Formula  Space group  System  Method  Result  experimental value
indium aluminum antimonide In5AlSb6  Pm  -  DFT-LDA  lattice parameter along the a axis 7.819 Å; lattice parameter b 4.550 Å; unit-cell edge length c 11.09 Å; calculated density 5.604 g/cm^3; average nearest-neighbor distance 2.749 Å; conventional unit cell angle β 90.10 deg  -
AgP2  P21/c  -  GGA-PBE  lattice parameter along the a axis 6.241 Å; lattice parameter b 5.116 Å; unit-cell edge length c 7.892 Å  a = 6.217, b = 5.059, c = 7.806 Å (on the paper's own axes)
Ta2NbCN2  Amm2  -  GGA-PBE  lattice parameter along the a axis 2.929 Å; lattice parameter b 9.226 Å; unit-cell edge length c 5.227 Å; calculated density 11.63 g/cm^3; average nearest-neighbor distance 2.105 Å; average distance between Nb and its 3 nearest neighbours 2.067 Å  -
ordered WS1.5Te0.5  P3m1  point defect Br_S (site 3 of 3), 1/12 substitution  PBE+D3(BJ)  lattice parameter along the a axis 3.247 Å; unit-cell edge length c 12.58 Å; mean dopant-site bond length (CN = 3) 2.651 Å; relative change in volume per atom 1.241 %  -
InBNSb  P3m1  point defect Si_B, 1/9 substitution  GGA-PBEsol  lattice parameter along the a axis 3.641 Å; unit-cell edge length c 6.136 Å; average distance from the dopant atom to the nearest neighboring atom 1.765 Å; relative change in volume per atom 2.769 %  -
BaSrF4  R-3m  -  GGA-PBE  lattice parameter along the a axis 4.300 Å; unit-cell edge length c 20.99 Å  -
hafnium tungsten oxide HfWO4  Cmmm  point defect Sn_W, 1/4 substitution  GGA-PBEsol  lattice parameter along the a axis 6.780 Å; lattice parameter b 6.876 Å; unit-cell edge length c 3.108 Å; mean dopant-site bond length (CN = 6) 2.169 Å; relative change in volume per atom 2.078 %  -
WMoS2Se2  Cm  -  PBE+D3(BJ)  lattice parameter along the a axis 25.50 Å; lattice parameter b 3.215 Å; unit-cell edge length c 5.564 Å  -
Ga7AlP2As6  R3  -  GGA-PBEsol  lattice parameter along the a axis 9.698 Å; unit-cell edge length c 11.89 Å  -
cubic perovskite BaMoO3  -  point defect N_O, N doping level: 16.7%  r2SCAN meta-GGA  lattice parameter along the a axis 4.041 Å; mean dopant-site bond length (CN = 2) 1.925 Å; relative change in volume per atom -0.085 %  -
zinc-blende SiGe  F-43m  Mn substituting for Si, 1 in 27  GGA-PBE  lattice parameter along the a axis 5.615 Å; mean dopant-site bond length (CN = 4) 2.440 Å; relative change in volume per atom 0.174 %  -
iron boride FeB  Pnma  -  GGA-PBEsol  lattice parameter along the a axis 5.318 Å; lattice parameter b 2.939 Å; unit-cell edge length c 3.958 Å; calculated density 7.156 g/cm^3; average nearest-neighbor distance 1.955 Å; min. internuclear distance 1.793 Å  a = 5.501, b = 2.948, c = 4.06 Å (powder X-ray diffraction, on the paper's own axes), density = 6.75 g/cm³
In3GaSe3S  P3m1  point defect Si_Ga, 1/4 substitution  PBE+D3(BJ)  lattice parameter along the a axis 3.934 Å; unit-cell edge length c 16.40 Å; mean dopant-site bond length (CN = 4) 2.452 Å; relative change in volume per atom -0.348 %  -
MgZnO2  P3m1  -  GGA-PBEsol  lattice parameter along the a axis 3.265 Å; unit-cell edge length c 5.124 Å; calculated density 4.271 g/cm^3; average nearest-neighbor distance 1.971 Å; average distance between Mg and its 4 nearest neighbours 1.971 Å  -
3C-SiC  -  point defect P_C, P doping level: 12.5%  GGA-PBE  lattice parameter along the a axis 4.486 Å; mean dopant-site bond length (CN = 4) 2.178 Å; relative change in volume per atom 7.476 %  -
lead cadmium telluride PbCdTe2  R-3m  -  GGA-PBE  lattice parameter along the a axis 4.493 Å; unit-cell edge length c 21.92 Å  -
sodium zinc hydride NaZnH3  Pm-3m  point defect Mg_Na, 1/8 substitution  GGA-PBEsol  lattice parameter along the a axis 3.630 Å; mean dopant-site bond length (CN = 12) 2.489 Å; relative change in volume per atom -0.471 %  -
geversite (PtSb2)  -  -  GGA-PBEsol  lattice parameter along the a axis 6.459 Å; calculated density 10.81 g/cm^3; average nearest-neighbor distance 2.676 Å; min. internuclear distance 2.676 Å  a = 6.428 Å, density = 10.97 g/cm³ (geversite, X-ray density)
ThAs  Pm-3m  -  r2SCAN meta-GGA  lattice parameter along the a axis 3.651 Å; calculated density 10.47 g/cm^3; average nearest-neighbor distance 3.162 Å; average distance between As and its 8 nearest neighbours 3.162 Å  -
wurtzite MgSe  P63mc  -  r2SCAN meta-GGA  lattice parameter along the a axis 4.222 Å; unit-cell edge length c 6.813 Å; calculated density 3.261 g/cm^3; average nearest-neighbor distance 2.574 Å; min. internuclear distance 2.574 Å  a = 4.145, c = 6.723 Å (hexagonal); MgSe (rock salt, Fm-3m): density = 4.21 g/cm³
Ti2Ag  I4/mmm  Mg substituting for Ag, 1 in 9  DFT-LDA  lattice parameter along the a axis 2.809 Å; unit-cell edge length c 12.22 Å; mean dopant-site bond length (CN = 12) 2.881 Å; relative change in volume per atom 0.523 %  -
TiNb2Al9 intermetallic  C2/m  -  r2SCAN meta-GGA  lattice parameter along the a axis 13.81 Å; lattice parameter b 5.411 Å; unit-cell edge length c 5.069 Å; calculated density 4.202 g/cm^3; average nearest-neighbor distance 2.696 Å; conventional unit cell angle β 96.15 deg  -
Cd4SSeTe2  R3m  -  GGA-PBE  lattice parameter along the a axis 4.472 Å; unit-cell edge length c 43.85 Å  -
Li2SiO3  Cmc2_1  -  r2SCAN meta-GGA  lattice parameter along the a axis 9.353 Å; lattice parameter b 5.365 Å; unit-cell edge length c 4.664 Å; calculated density 2.553 g/cm^3; average nearest-neighbor distance 1.718 Å; min. internuclear distance 1.595 Å  a = 9.394, b = 5.404, c = 4.649 Å (298 K, diffraction, on the paper's own axes), density = 2.52 g/cm³